DFT results

r2SCAN meta-GGA predicts that potassium hexaboride (#221) has a r2SCAN electron-phonon resistivity at 300 K in the lowest-resistivity direction of 7.68 μΩ cm, a r2SCAN electrical resistivity anisotropy ratio (max/min) of 1, a phonon-limited resistivity at 77 K from the Ziman formula (r2SCAN) of 0.10 μΩ cm, a r2SCAN phonon-limited TCR at 300 K of 0.72 % per K, a τ_Drude (300 K, r2SCAN) of 30.6 fs and a plasma energy ħω_p (r2SCAN) of 4.56 eV.
HSE06 hybrid DFT predicts that VH₂BO₅ (#2) has a theoretical direct band gap of 4.10 eV.
Boltzmann equation in PET-MAD, on a structure that the potential relaxed and DFT didn't gives Na₃CuGe₄ (#59) (temperature: 300) a fractional contribution of the wave-like channel to κ_ph at T = 300 K from the BTE using a machine-learning potential (MLP) of 12 %, a 4ph share of the total scattering rate of heat-carrying phonons at 300 K (phonon BTE with an ML potential) of 11 % and a κ-weighted median phonon MFP (MLIP, BTE, 300 K) of 11.7 nm.
r2SCAN meta-GGA gives Zr₃Sn (#63) a V/N of 22.4 Å³ per atom. Measurements on Zr3Sn (Pm-3n) find a volume of 22.31 Å³/atom (diffraction).
r2SCAN+rVV10 gives Y₃Mg₃RuCl (#129) a ħω_p,max − ħω_p,min of 3.18 eV.
r2SCAN's bands fitted to HSE06's (with spin-orbit coupling) gives YHPo (#187) (temperature: 300, bands: hse06, carriers: holes, doping: 19) an electronic band gap used (HSE06 hybrid functional, spin-orbit effects included) of 1.49 eV.
r2SCAN+rVV10 gives La2In2Te (P63/mmc) a magnetization M of 0.00 μB/atom.
r2SCAN+D4 gives α-ZrNI (Pmmn) an E_exfol of 10.8 meV/Å^2.
DFT (PBEsol) gives HfNb₈C₈ (#162) (wavelength: 633, thickness: 10) an average C_abs/V of a small sphere in water (λ = 400–700 nm) of 15.2 μm² per μm³, an average C_abs/V of a small sphere in water (λ = 700–1350 nm) of 3.8 μm² per μm³ and a ⟨ε_2^inter⟩ (λ = 800–2500 nm) of 58.5.
r2SCAN meta-GGA predicts that BeO (Pbam) has a magnetization M of 0.00 μB/atom.
r2SCAN meta-GGA predicts that Li3WO3N (P63mc) has a signed distance to the hull of all other phases (positive above) of 4 meV per atom.
vdW-DF3-opt2 predicts that beta-arsenic telluride (#166) has a magnetization M of 0.00 μB/atom.